First-principles data

In the lab, ZnS (F-43m) shows a thermal conductivity of 27 W/(m K) (300 K). When zinc blende ZnS (F-43m, cubic) is calculated with PBEsol (remark: doubtful), the directionally averaged lattice thermal conductivity κL at 300 K is 40.53 W/mK and the orientation-averaged phonon thermal conductivity at 300 K for isotopically pure material is 47.28 W/mK. In the lab, CdS (P63mc) shows a thermal conductivity of 20 W/(m K) (300 K, approximate). When zinc blende CdS is calculated with PET-MAD-S 1.6 (machine-learned potential), the directionally averaged lattice thermal conductivity κL at 300 K is 15.25 W/mK and the orientation-averaged phonon thermal conductivity at 300 K for isotopically pure material is 16.07 W/mK. When CaMgC2O6 (R-3) is measured, the thermal conductivity is 5.51 W/(m K) (dolomite, 293 K), the thermal conductivity is 4.7 W/(m K) (dolomite, single crystal, in the basal plane, 298 K) and the thermal conductivity is 4.3 W/(m K) (dolomite, single crystal, along c, 298 K). We ran PET-OMat-S (machine-learned potential) on dolomite CaMgC2O6 (R-3, rhombohedral) and found that its directionally averaged lattice thermal conductivity κL at 300 K is 6.226 W/mK, its basal-plane (⊥ c) lattice thermal conductivity at T = 300 K is 6.575 W/mK, its c-axis lattice thermal conductivity at 300 K is 5.528 W/mK and its orientation-averaged phonon thermal conductivity at 300 K for isotopically pure material is 6.268 W/mK. As measured, unstrained RuAs2 (Pnnm) has a thermal conductivity of 16 W/(m K) (polycrystal, 295 K, laser flash). We ran PET-OMat-S (machine-learned potential) on marcasite-type RuAs2 (Pnnm) (-1.5% biaxial strain in the (100) plane) and found that its directionally averaged lattice thermal conductivity κL at 300 K is 30.16 W/mK and its orientation-averaged phonon thermal conductivity at 300 K for isotopically pure material is 32.00 W/mK. We ran PET-OMat-S (machine-learned potential) on rhombohedral lithium scandium sulfide LiScS2 (R-3m, rhombohedral) and found that its directionally averaged lattice thermal conductivity κL at 300 K is 4.116 W/mK, its basal-plane (⊥ c) lattice thermal conductivity at T = 300 K is 5.228 W/mK, its c-axis lattice thermal conductivity at 300 K is 1.892 W/mK and its orientation-averaged phonon thermal conductivity at 300 K for isotopically pure material is 4.130 W/mK. When trigonal barium magnesium phosphide BaMg2P2 (P-3m1, trigonal) is calculated with PET-MAD-S 1.6+D3(BJ) (machine-learned potential), the directionally averaged lattice thermal conductivity κL at 300 K is 6.943 W/mK, the basal-plane (⊥ c) lattice thermal conductivity at T = 300 K is 7.332 W/mK, the c-axis lattice thermal conductivity at 300 K is 6.166 W/mK and the orientation-averaged phonon thermal conductivity at 300 K for isotopically pure material is 7.061 W/mK. When InAl2N3 (P-3m1) is calculated with PET-MAD-S 1.6 (machine-learned potential), the directionally averaged lattice thermal conductivity κL at 300 K is 10.88 W/mK, the basal-plane (⊥ c) lattice thermal conductivity at T = 300 K is 11.07 W/mK, the c-axis lattice thermal conductivity at 300 K is 10.50 W/mK and the orientation-averaged phonon thermal conductivity at 300 K for isotopically pure material is 10.89 W/mK. When trigonal AlBAs2 (P3m1, trigonal) is calculated with PET-OMAD-S (machine-learned potential), the directionally averaged lattice thermal conductivity κL at 300 K is 47.89 W/mK, the basal-plane (⊥ c) lattice thermal conductivity at T = 300 K is 52.74 W/mK, the c-axis lattice thermal conductivity at 300 K is 38.17 W/mK and the orientation-averaged phonon thermal conductivity at 300 K for isotopically pure material is 48.31 W/mK. When unstrained BN (cubic, F-43m) is measured, the thermal conductivity is 600 W/(m K) (polycrystal). When BN (F-43m) (+1% biaxial strain in the (110) plane) is calculated with PET-OMat-S (machine-learned potential), the directionally averaged lattice thermal conductivity κL at 300 K is 671.2 W/mK and the orientation-averaged phonon thermal conductivity at 300 K for isotopically pure material is 1395 W/mK. We ran PET-OMAD-S (machine-learned potential) on β-SrCN2 (R-3m) and found that its directionally averaged lattice thermal conductivity κL at 300 K is 9.350 W/mK, its basal-plane (⊥ c) lattice thermal conductivity at T = 300 K is 9.286 W/mK, its c-axis lattice thermal conductivity at 300 K is 9.478 W/mK and its orientation-averaged phonon thermal conductivity at 300 K for isotopically pure material is 9.388 W/mK. We ran PET-OMat-S (machine-learned potential) on cubic lithium magnesium arsenide LiMgAs (F-43m, cubic) and found that its directionally averaged lattice thermal conductivity κL at 300 K is 8.694 W/mK and its orientation-averaged phonon thermal conductivity at 300 K for isotopically pure material is 8.851 W/mK. Experiment gives unstrained AlN (2H, P63mc) a thermal conductivity of 2.85 W/(cm K). Experiment gives unstrained AlN (wurtzite, P63mc) a thermal conductivity of 2.85 W/(cm K) (300 K, highest measured value). When wurtzite AlN (P63mc) (-0.75% biaxial strain in the (0001) plane) is calculated with PET-MAD-S 1.6+D3(BJ) (machine-learned potential), the directionally averaged lattice thermal conductivity κL at 300 K is 299.9 W/mK, the basal-plane (⊥ c) lattice thermal conductivity at T = 300 K is 304.5 W/mK, the c-axis lattice thermal conductivity at 300 K is 290.6 W/mK and the orientation-averaged phonon thermal conductivity at 300 K for isotopically pure material is 300.3 W/mK. When antifluorite Li2Se is calculated with PET-OMat-S (machine-learned potential), the directionally averaged lattice thermal conductivity κL at 300 K is 8.571 W/mK and the orientation-averaged phonon thermal conductivity at 300 K for isotopically pure material is 9.184 W/mK. We ran PET-OMat-S+D3(BJ) (machine-learned potential) on tetragonal Al3P2Sb (I-4m2, tetragonal) (-0.8% (001) biaxial strain) and found that its directionally averaged lattice thermal conductivity κL at 300 K is 24.94 W/mK, its basal-plane (⊥ c) lattice thermal conductivity at T = 300 K is 29.54 W/mK, its c-axis lattice thermal conductivity at 300 K is 15.74 W/mK and its orientation-averaged phonon thermal conductivity at 300 K for isotopically pure material is 25.20 W/mK. When trigonal indium aluminum antimonide InAl2Sb3 (P3m1, trigonal) is calculated with PET-OMat-S (machine-learned potential), the directionally averaged lattice thermal conductivity κL at 300 K is 12.01 W/mK, the basal-plane (⊥ c) lattice thermal conductivity at T = 300 K is 13.46 W/mK, the c-axis lattice thermal conductivity at 300 K is 9.091 W/mK and the orientation-averaged phonon thermal conductivity at 300 K for isotopically pure material is 12.14 W/mK. When tetragonal AlPO4 (I-4, tetragonal) (under 4 GPa pressure) is calculated with PET-MAD-S 1.6 (machine-learned potential), the directionally averaged lattice thermal conductivity κL at 300 K is 9.458 W/mK, the basal-plane (⊥ c) lattice thermal conductivity at T = 300 K is 9.986 W/mK, the c-axis lattice thermal conductivity at 300 K is 8.400 W/mK and the orientation-averaged phonon thermal conductivity at 300 K for isotopically pure material is 9.462 W/mK. When rock salt BaSe (Fm-3m, cubic) (under 8 GPa pressure) is calculated with PET-OMAD-S (machine-learned potential), the directionally averaged lattice thermal conductivity κL at 300 K is 14.14 W/mK and the orientation-averaged phonon thermal conductivity at 300 K for isotopically pure material is 14.42 W/mK. We ran PET-MAD-S 1.6 (machine-learned potential) on trigonal gallium indium phosphide Ga2InP3 (P3m1, trigonal) and found that its directionally averaged lattice thermal conductivity κL at 300 K is 37.81 W/mK, its basal-plane (⊥ c) lattice thermal conductivity at T = 300 K is 41.40 W/mK, its c-axis lattice thermal conductivity at 300 K is 30.63 W/mK and its orientation-averaged phonon thermal conductivity at 300 K for isotopically pure material is 39.06 W/mK. Measurements on unstrained SrF2 (cubic, Fm-3m) find a thermal conductivity of 8.3 W/(m K) (single crystal, 300 K). When fluorite-type SrF2 (-0.75% (110) biaxial strain) is calculated with PET-OMAD-S (machine-learned potential), the directionally averaged lattice thermal conductivity κL at 300 K is 8.336 W/mK and the orientation-averaged phonon thermal conductivity at 300 K for isotopically pure material is 8.348 W/mK. When antifluorite K2S is calculated with PET-OMAD-S (machine-learned potential), the directionally averaged lattice thermal conductivity κL at 300 K is 3.482 W/mK and the orientation-averaged phonon thermal conductivity at 300 K for isotopically pure material is 3.505 W/mK. When unstrained AlP (zincblende, F-43m) is measured, the thermal conductivity is 0.9 W/(cm K). When zinc-blende AlP (F-43m) (-1% biaxial strain in the (001) plane) is calculated with PET-OMat-S (machine-learned potential), the directionally averaged lattice thermal conductivity κL at 300 K is 89.35 W/mK, the basal-plane (⊥ c) lattice thermal conductivity at T = 300 K is 87.45 W/mK, the c-axis lattice thermal conductivity at 300 K is 93.16 W/mK and the orientation-averaged phonon thermal conductivity at 300 K for isotopically pure material is 89.35 W/mK. When GeO2 (P42/mnm) is measured, the thermal conductivity is 52.9 W/(m K) (film, 1100 nm, along c, 300 K, time-domain thermoreflectance). We ran PBEsol on beta-cristobalite-type GeO2 (I-42d, tetragonal) (remark: doubtful) and found that its directionally averaged lattice thermal conductivity κL at 300 K is 11.27 W/mK, its basal-plane (⊥ c) lattice thermal conductivity at T = 300 K is 12.40 W/mK, its c-axis lattice thermal conductivity at 300 K is 8.987 W/mK and its orientation-averaged phonon thermal conductivity at 300 K for isotopically pure material is 11.43 W/mK. When trigonal scandium aluminum nitride Sc2AlN3 (P-3m1, trigonal) (+1% (10-10) biaxial strain) is calculated with PET-OMat-S (machine-learned potential), the directionally averaged lattice thermal conductivity κL at 300 K is 14.37 W/mK, the basal-plane (⊥ c) lattice thermal conductivity at T = 300 K is 14.32 W/mK, the c-axis lattice thermal conductivity at 300 K is 14.48 W/mK and the orientation-averaged phonon thermal conductivity at 300 K for isotopically pure material is 14.38 W/mK. We ran PET-OMat-S (machine-learned potential) on trigonal ordered Ga0.5In0.5N (P3m1, trigonal) and found that its directionally averaged lattice thermal conductivity κL at 300 K is 53.77 W/mK, its basal-plane (⊥ c) lattice thermal conductivity at T = 300 K is 60.78 W/mK, its c-axis lattice thermal conductivity at 300 K is 39.77 W/mK and its orientation-averaged phonon thermal conductivity at 300 K for isotopically pure material is 56.19 W/mK. Experimentally, ScNiSb (F-43m) at ambient pressure has a thermal conductivity of 8.1 W/(m K) (295 K, measured total). When half-Heusler ScNiSb (F-43m, cubic) (under 2.5 GPa pressure) is calculated with PET-OMat-S (machine-learned potential), the directionally averaged lattice thermal conductivity κL at 300 K is 14.74 W/mK and the orientation-averaged phonon thermal conductivity at 300 K for isotopically pure material is 15.24 W/mK. When zinc blende BeSe is calculated with PBEsol, the directionally averaged lattice thermal conductivity κL at 300 K is 111.0 W/mK and the orientation-averaged phonon thermal conductivity at 300 K for isotopically pure material is 268.3 W/mK. We ran PET-MAD-S 1.6 (machine-learned potential) on rhombohedral gallium scandium indium nitride Ga2ScInN4 (R-3m, rhombohedral) and found that its directionally averaged lattice thermal conductivity κL at 300 K is 4.999 W/mK, its basal-plane (⊥ c) lattice thermal conductivity at T = 300 K is 5.558 W/mK, its c-axis lattice thermal conductivity at 300 K is 3.880 W/mK and its orientation-averaged phonon thermal conductivity at 300 K for isotopically pure material is 5.011 W/mK. We ran PBEsol on YScAl2N4 (R-3m) and found that its directionally averaged lattice thermal conductivity κL at 300 K is 9.207 W/mK, its basal-plane (⊥ c) lattice thermal conductivity at T = 300 K is 10.11 W/mK, its c-axis lattice thermal conductivity at 300 K is 7.404 W/mK, its orientation-averaged phonon thermal conductivity at 300 K for isotopically pure material is 9.208 W/mK and its lowest optical phonon frequency at Γ (imaginary shown as negative) is 110.1 cm-1. When RuSe2 (Pnnm) is calculated with PET-OMat-S+D3(BJ) (machine-learned potential), the directionally averaged lattice thermal conductivity κL at 300 K is 33.87 W/mK and the orientation-averaged phonon thermal conductivity at 300 K for isotopically pure material is 40.53 W/mK. When InAlO3 (R3m) (-1% biaxial strain in the (0001) plane) is calculated with PET-OMAD-S+D3(BJ) (machine-learned potential), the directionally averaged lattice thermal conductivity κL at 300 K is 33.24 W/mK, the basal-plane (⊥ c) lattice thermal conductivity at T = 300 K is 35.98 W/mK, the c-axis lattice thermal conductivity at 300 K is 27.74 W/mK and the orientation-averaged phonon thermal conductivity at 300 K for isotopically pure material is 33.30 W/mK. Measurements on unstrained MgF2 (P42/mnm) find a thermal conductivity of 14.6 W/(m K) (Kodak Irtran 1), a thermal conductivity of 21 W/(m K) (single crystal, in the basal plane) and a thermal conductivity of 0.21 W/(cm K) (single crystal, along c, at 273 or 293 K). We ran PET-MAD-S 1.6 (machine-learned potential) on rutile MgF2 (P42/mnm, tetragonal) (uniaxial [001] strain of +2%) and found that its directionally averaged lattice thermal conductivity κL at 300 K is 20.14 W/mK, its basal-plane (⊥ c) lattice thermal conductivity at T = 300 K is 17.13 W/mK, its c-axis lattice thermal conductivity at 300 K is 26.16 W/mK and its orientation-averaged phonon thermal conductivity at 300 K for isotopically pure material is 20.46 W/mK. We ran PET-MAD-S 1.6 (machine-learned potential) on AlBN2 (P-4m2) and found that its directionally averaged lattice thermal conductivity κL at 300 K is 112.5 W/mK, its basal-plane (⊥ c) lattice thermal conductivity at T = 300 K is 123.8 W/mK, its c-axis lattice thermal conductivity at 300 K is 89.98 W/mK and its orientation-averaged phonon thermal conductivity at 300 K for isotopically pure material is 115.4 W/mK.